Simulation summary

We ran MACE-MPA-0 (machine-learned potential) on monoclinic Bi₄P₃Cl₃ [Cm, No. 8] and found that its V/N is 30.4 Å³ per atom. We ran PET-OMat-S+D3(BJ) (machine-learned potential) on triclinic Se₃As₂S₁₁ [P1̄, No. 2] and found that its V/N is 22.4 Å³ per atom. In experiments on unstrained AlPO4 (I-4), the volume is 12.94 Å³/atom (diffraction). We ran PET-MAD-S 1.6 (machine-learned potential) on tetragonal AlPO₄ (aluminum phosphate) [I4̄, No. 82] (-2% biaxial strain in the (001) plane) and found that its V/N is 15.0 Å³ per atom. When SnGeSi2O8 [Imm2] (+2% biaxial strain in the (001) plane) is calculated with SevenNet-l3i5 (machine-learned potential), the V/N is 9.8 Å³ per atom.